First-principles data

* CaSbO3 (space group R-3, No. 148): LDA volume 13.3 Å³/atom
* Mg3La4Sn (space group R-3m, No. 166): HSE06 calculated band gap 0.00 eV
* KSc2NbO6 (space group R3, No. 146): r²SCAN median energy of the optical transitions 8.064 eV
* CdHfO3 (space group R-3, No. 148): HSE06 calculated smallest direct gap 4.747 eV
* Zr2Co3Ni (space group R-3m, No. 166): r2SCAN+rVV10 volume 13.3 Å³/atom
* SrCaY4O8 (space group Amm2), -1.2% biaxial strain in the (001) plane: PBEsol volume 14.0 Å³/atom
* Ti2PdNi3Al2 (space group P3m1, No. 156), +2% axial strain in the [1-100] direction: EAM (force field) energy relative to the unstrained cell 0.450 meV/atom, uniaxial stress, positive in tension 0.319 GPa
* In4Sb3Se (space group Cmmm, No. 65): AM05 density of states within about 0.2 eV of the Fermi level 0.513 states/eV per atom
* Co3Ga2SnGe (space group C2/c, No. 15), ISPIN = 1: PBEsol calculated band gap 0.00 eV
* Ni2AuSn4 (space group R-3m), +3.6% biaxial strain in the (11-20) plane, other dimensions held: r²SCAN density of states within about 0.2 eV of the Fermi level 0.402 states/eV per atom, energy relative to the unstrained cell 32.85 meV/atom, mean in-plane stress, positive in tension 6.702 GPa
* In3GaSb4 (space group I-42m), -2% uniaxial strain along [110]: r²SCAN energy relative to the unstrained cell 2.889 meV/atom, uniaxial stress, positive in tension -1.316 GPa
* Mn2CoPd9 (space group I4/mmm), I4/mmm order with 67% unlike pairs: EV93 density of states within about 0.4 eV of the Fermi level 0.908 states/eV per atom, spin polarisation near the Fermi level -26.03 %, largest spin moment on one atom 3.922 μB
* Ag7Zr6F31 (space group R-3, No. 148), +0.5% axial strain in the [11-20] direction: r2SCAN+rVV10+SOC calculated band gap 3.14 eV
* AlO (space group P41212), on the lattice of GaO: PBEsol elastic Debye temperature 560.9 K
* L10 MnGa (space group P4/mmm): PBEsol (remark: not the ground state) density of states within about 0.4 eV of the Fermi level 1.375 states/eV per atom, largest spin moment on one atom 2.262 μB, magnetocrystalline anisotropy (positive for an easy axis) -0.011 meV/atom, magnetocrystalline anisotropy per volume (positive for an easy axis) -0.134 MJ/m³, orbital moment of the most magnetic element 0.037 μB [experimental value: MnGa (L1_0, P4/mmm): magnetic anisotropy constant = 2.17 MJ/m³ (perpendicular anisotropy, highest reported value)]
* Pd4Sn2BiSb (space group F222, No. 22): r²SCAN volume 21.2 Å³/atom
* chalcopyrite AgAlS2 (space group I-42d), at 1 GPa: HSE12 volume 21.0 Å³/atom [experimental value: AgAlS2 (I-42d) at ambient pressure: volume = 20.80 Å³/atom (diffraction)]
* B2PAs (space group Cm, No. 8): GW (G0W0@r2SCAN) calculated band gap 1.74 eV
* HfCrRuAl (space group F-43m, No. 216), AFM ↑↑↓↓: SCAN+rVV10 magnetic moment 0.00 μB/atom
* GaAl2B2P5 (space group R3m, No. 160): evGW0@r2SCAN onset of strong absorption (10 per μm) 3.744 eV, reflectance at 589 nm 25.22 %, refractive index at 589 nm 3.018, extinction coefficient at 589 nm 0.001, refractive index at 193 nm 2.987, extinction coefficient at 193 nm 3.560
* Lu2AlNbO7 (space group Cm, No. 8), biaxially strained by +0.8% in the (001) plane: r²SCAN volume 14.3 Å³/atom
* Sc2AgCu2 (space group I4/mmm, No. 139): MACE-MPA-0 (machine-learned potential) formation energy -0.25 eV/atom
* Ti2W5 (space group Fmmm, No. 69), biaxially strained by -0.75% in the (001) plane: r²SCAN density of states within about 0.2 eV of the Fermi level 0.843 states/eV per atom, energy relative to the unstrained cell 2.826 meV/atom, mean in-plane stress, positive in tension -3.504 GPa
* Ru2BiO6 (space group P-31m): SevenNet-0 (machine-learned potential) elastic constant C44 26.26 GPa, Poisson's ratio (Hill average) 0.388, longitudinal speed of sound in a polycrystal 4.300 km/s, transverse speed of sound in a polycrystal 1.837 km/s, elastic Debye temperature 263.6 K